{"formula": "hcp Ru", "sg": "P6_3/mmc, no. 194", "case": "under biaxial strain of -2.4% in the (10-10) plane, other dimensions fixed", "xc": "PET-OMat-S (machine-learned potential)", "lowest optical-branch frequency at the BZ center (negative for an imaginary mode) [cm^-1]": 209.5}
{"formula": "NiWO4", "sg": "P2/c", "case": "-0.75% uniaxial strain along [001]", "xc": "PBEsol", "unit-cell parameter a [Å]": 4.542, "b [Å]": 5.639, "c [Å]": 4.856, "density ρ [g/cm3]": 8.184, "mean nearest-neighbor separation [Å]": 1.875, "smallest first-neighbour distance of tungsten [Å]": 1.811, "lab value": "NiWO4 (monoclinic wolframite, P2/c): a = 4.599, c = 4.907 Å (diffraction, on the paper's own axes)"}
{"formula": "In2GaP3", "sg": "Cc, no. 9", "xc": "LDA", "V/N [Å3/atom]": 22.9}
{"formula": "V2GaN", "sg": "P63/mmc", "case": "-2% uniaxial strain along [0001]", "xc": "PBEsol", "DOS near EF (about ±0.2 eV) [states/eV per atom]": 0.741, "ΔE vs. the undeformed cell [meV atom⁻¹]": 2.884, "stress along the uniaxial loading direction (positive for tension) [GPa]": -4.242}
{"formula": "InH3", "sg": "Pm-3m", "xc": "PBE", "density ρ [g/cm3]": 3.400, "mean nearest-neighbor separation [Å]": 1.930, "unit-cell parameter a [Å]": 3.861, "average In-site bond length (6 nearest neighbors) [Å]": 1.930}
{"formula": "ordered GaTe0.5Se0.5", "sg": "R3m, no. 160", "case": "-0.5% (0001) biaxial strain", "xc": "MACE-MPA-0+D3(BJ) (machine-learned potential)", "remark": "without LO-TO splitting", "highest phonon wavenumber at q = 0 (without LO–TO splitting) [cm^-1]": 266}
{"formula": "Li2Sn2C3", "sg": "R3m, no. 160", "case": "-0.8% (0001) biaxial strain", "xc": "PBE+D3", "DOS near EF (about ±0.2 eV) [states/eV per atom]": 0.312}
{"formula": "ordered Ge0.5Si0.5ZrO4", "sg": "Cmm2, no. 35", "case": "60% unlike-species pairs, Cmm2 ordering", "xc": "PBE", "V/N [Å3/atom]": 10.9}
{"formula": "PdCrO2", "sg": "C2/m, no. 12", "case": "ε_[010] = +1.5%, uniaxial", "xc": "r2SCAN", "DOS near EF (about ±0.4 eV) [states/eV per atom]": 0.149, "highest spin magnetic moment among all atomic sites [μB]": 2.252, "lab value": "PdCrO2 (R-3m): ordered moment = 2.2 μB (for Cr, at 2 K, by neutron diffraction, on a single crystal)"}
{"formula": "WTi2", "sg": "I4/mmm, no. 139", "case": "-0.75% (001) biaxial strain", "xc": "PBEsol", "V/N [Å3/atom]": 15.9}
{"formula": "CdZnO2", "sg": "P3m1", "case": "+1.5% biaxial strain in the (0001) plane, other dimensions held", "xc": "HSEsol", "calculated minimum vertical band gap [eV]": 1.324}
{"formula": "ordered Ta0.5Nb0.5As0.5P0.5", "sg": "Imm2, no. 44", "case": "+1% (001) biaxial strain", "xc": "PBE", "DOS near EF (about ±0.2 eV) [states/eV per atom]": 0.173, "ΔE vs. the undeformed cell [meV atom⁻¹]": 3.398, "avg. in-plane stress (+ = tension) [GPa]": 3.358}
{"formula": "orthorhombic SiSe2", "case": "+0.5% (100) biaxial strain", "xc": "LDA", "calculated minimum vertical band gap [eV]": 1.528}
{"formula": "Mg2TiGeO6", "sg": "R3", "case": "on the lattice of Mg2SnGeO6", "xc": "PBEsol", "remark": "doubtful", "reciprocal of the direction-averaged inverse hole effective mass [m0]": 1.975}
{"formula": "TiTaSi4", "sg": "Amm2, no. 38", "xc": "MACE-MPA-0 (machine-learned potential)", "V/N [Å3/atom]": 14.5}
{"formula": "PdNiGe2", "sg": "P2_1/m, no. 11", "case": "+0.5% (001) biaxial strain", "xc": "PET-MAD-S 1.6 (machine-learned potential)", "V/N [Å3/atom]": 14.8}
{"formula": "ScSbGe2Te2", "sg": "P4mm, no. 99", "xc": "PET-OMat-S (machine-learned potential)", "V/N [Å3/atom]": 24.4}
{"formula": "HfGeSi4O12", "sg": "C2, no. 5", "case": "at 6 GPa", "xc": "PET-OMAD-S+D3(BJ) (machine-learned potential)", "V/N [Å3/atom]": 11.0}
{"formula": "Mn2FeCo", "sg": "P4/mmm", "xc": "PBEsol", "density ρ [g/cm3]": 8.613, "mean nearest-neighbor separation [Å]": 2.408, "unit-cell parameter a [Å]": 2.784, "c [Å]": 5.587, "average Co-site bond length (8 nearest neighbors) [Å]": 2.426}
{"formula": "CuCo2O4", "sg": "Fd-3m, no. 227", "xc": "PBEsol", "V/N [Å3/atom]": 9.2}
{"formula": "Cr5Ag7O12", "sg": "C2", "xc": "PBE+U", "net magnetization [Bohr magnetons per atom]": 0.62}
{"formula": "MgSnN2", "sg": "R3m, no. 160", "case": "+2% (11-20) biaxial strain", "xc": "LDA", "remark": "without LO-TO splitting", "highest phonon wavenumber at q = 0 (without LO–TO splitting) [cm^-1]": 652}
{"formula": "MnFe", "sg": "P4/mmm", "case": "+0.8% uniaxial strain along [001]", "xc": "MACE-MPA-0 (machine-learned potential)", "ΔE vs. the undeformed cell [meV atom⁻¹]": 0.424, "stress along the uniaxial loading direction (positive for tension) [GPa]": 1.623}
{"formula": "MnFeCoNi5", "sg": "P4/mmm, no. 123", "case": "constrained to the MnFePtNi5 lattice", "xc": "r2SCAN", "highest spin magnetic moment among all atomic sites [μB]": 3.614}